w-AlN
functional: GW (G0W0 from LDA)
calculated minimum direct band gap: 5.689 eV
observed: band gap = 6.2 eV (wurtzite, 300 K, direct)

Pb2TiMoO6 in P4/mmm
functional: DFT-r2SCAN
electronic DOS in a window of about ±0.2 eV centered on the Fermi energy: 0.263 states/eV per atom

monoclinic AlGaHfMoO8 in Cm, no. 8, (010)-plane biaxial strain: +2.4%
functional: DFT-r2SCAN
average electron effective mass: 2.05 m₀

MoPt2Se6 in P-3m1
functional: rev-vdW-DF2
atomic volume: 21.0 Å3/atom

tetragonal BiCuSeO in P4/nmm, no. 129
functional: DFT-PBEsol
remark: doubtful: the gap is so narrow that the bands may be crossed or inverted
calculated minimum direct band gap: 0.179 eV

Ga8PAs6Sb in Pmm2, -1% biaxial strain in the (001) plane
functional: HSE06@PBE
calculated band gap: 1.12 eV

tetragonal NaFeAs in P4/nmm, no. 129
functional: WC
remark: doubtful; without LO-TO splitting
highest optical phonon frequency at Γ: 306 1/cm
observed: highest zone-centre phonon = 281 cm⁻¹ (single crystal, polarised Raman scattering)

trigonal RuNbN in P3m1, no. 156
functional: DFT-PBEsol
E_form: -0.25 eV/atom

monoclinic Fe3Se4 in C2/m, no. 12
functional: DFT-PBEsol
mass per unit volume: 7.516 g/cm³
average distance from each atom to its closest neighbor: 2.346 Å
a-axis length: 11.80 Å
b: 3.431 Å
length of lattice vector c: 5.923 Å
conventional unit cell angle β: 117.0 degrees
observed: density = 6.52 g/cm³ (monoclinic, pseudo NiAs type, powder, 293 K, X-ray density from cell, neutron diffraction), b = 3.53 Å (diffraction, on the paper's own axes)

trigonal SnPd4Te5Se5 in P3m1, no. 156, -2.25% axial strain in the [1-100] direction
functional: rev-vdW-DF2
electronic DOS in a window of about ±0.4 eV centered on the Fermi energy: 0.500 states/eV per atom
energy relative to the unstrained structure: 2.298 meV/atom
applied uniaxial stress (σ > 0 for tension): -1.256 GPa

cubic CaVO3 in Pm-3m, no. 221
functional: SCAN
remark: doubtful: it includes the strain energy of another functional's geometry
E_form: -3.04 eV/atom

trigonal ordered Cs0.5K0.5Br in P-3m1, no. 164
functional: DFT-PBEsol
atomic volume: 40.6 Å3/atom

rhombohedral YSc2Al2N5 in R3m, no. 160, R3m ordering, 10% unlike pairs
functional: WC
remark: doubtful: it includes the strain energy of another functional's geometry
E − E(R3m order, 20% unlike pairs): 3.206 meV/atom

FePd3 in P4/mmm
functional: PET-OMat-S (machine-learned potential)
remark: not the ground state
E_form: -0.10 eV/atom
observed: FePd3 (Pm-3m): formation enthalpy = -63.99 kJ/mol, or -0.1658 eV/atom (high-temperature direct synthesis calorimetry)

orthorhombic HfZr2NbO8 in Pmm2, no. 25, (001) in-plane biaxial strain of +3.6%, no out-of-plane cell relaxation
functional: WC
remark: doubtful: the average over energy may be far from the value at the Fermi level itself, and can even change the other way
electronic DOS in a window of about ±0.4 eV centered on the Fermi energy: 0.251 states/eV per atom

TaNbN2 in Pmma, -1% uniaxial strain along [010]
functional: DFT-r2SCAN
a-axis length: 5.618 Å
b: 2.932 Å
length of lattice vector c: 5.147 Å
mass per unit volume: 11.83 g/cm³
average distance from each atom to its closest neighbor: 2.206 Å
shortest Ta–neighbor distance in the first coordination shell: 2.208 Å